Q: What does DFT-r2SCAN give for Na3Zr2Sn2N5 [P3m1]?
A: The volume per atom is 15 Å³/atom.

Q: What does DFT-r2SCAN give for cristobalite-like BO4P?
A: The bulk elastic modulus is 64 GPa.
Experimentally, it has a bulk modulus of 56 GPa (powder, high-pressure X-ray diffraction).